Computed values

orthorhombic MnNiGe in Pnma by r²SCAN => ΔH$_f$ -0.3 eV atom⁻¹
ScTiSb in No. 129 by r²SCAN => ΔH$_f$ -0.8 eV atom⁻¹
Mg$_2$VN$_3$ in No. 36 by r²SCAN => ΔH$_f$ -1.2 eV atom⁻¹
CaLa$_2$Bi$_2$ in No. 62 by r²SCAN => ΔH$_f$ -1.0 eV atom⁻¹
Er$_2$MgGa$_2$ in No. 127 by r²SCAN => ΔH$_f$ -0.6 eV atom⁻¹
B8 BeSe by r²SCAN => ΔH$_f$ -0.4 eV atom⁻¹
Ti4N in P2/m by r²SCAN => ΔH$_f$ -0.8 eV atom⁻¹
MnFe$_4$Ga in No. 2 by r²SCAN => ΔH$_f$ 0.0 eV atom⁻¹
ScZr$_3$Sb$_2$ in No. 107 by r²SCAN => ΔH$_f$ -0.8 eV atom⁻¹
Sr$_2$Hf$_7$O$_{16}$ in No. 148 by r²SCAN => ΔH$_f$ -3.7 eV atom⁻¹
Hf$_3$Rh$_2$C$_2$ in No. 139 by r²SCAN => ΔH$_f$ -1.0 eV atom⁻¹
Sc$_5$GeTe$_4$ in No. 166 by r2SCAN+rVV10 => ΔH$_f$ -1.3 eV atom⁻¹
Nb$_2$SnC MAX phase by r²SCAN => ΔH$_f$ -0.5 eV atom⁻¹
beta-ZnC$_2$O$_4$ by r2SCAN+rVV10 => ΔH$_f$ -1.4 eV atom⁻¹ [expt.: formation enthalpy -984.7 kJ/mol, or -1.458 eV/atom (powder)]
TcFeAl in No. 107 by r²SCAN => ΔH$_f$ -0.2 eV atom⁻¹
MgNi$_2$P in No. 62 by r²SCAN => ΔH$_f$ -0.6 eV atom⁻¹
UCuAs2 in P4/nmm by r²SCAN => ΔH$_f$ -0.7 eV atom⁻¹
Zr5Ge3 in P63/mcm by r²SCAN => ΔH$_f$ -0.9 eV atom⁻¹
V$_3$Sn in No. 63, treated as non-magnetic by r²SCAN => ΔH$_f$ -0.1 eV atom⁻¹ [expt.: V3Sn (cubic, Pm-3n): formation enthalpy -66.9 kJ/mol (298 K)]
Y3HfN4 in Cmmm by r²SCAN => ΔH$_f$ -2.0 eV atom⁻¹
BaSc2Te4 in Pnma by r²SCAN => ΔH$_f$ -1.7 eV atom⁻¹
Heusler Pd2HfAl in Fm-3m by r²SCAN => ΔH$_f$ -0.8 eV atom⁻¹
C11b TaNi$_2$ by r²SCAN => ΔH$_f$ -0.3 eV atom⁻¹
Cd$_4$TeS$_3$ in No. 121 by r²SCAN => ΔH$_f$ -0.7 eV atom⁻¹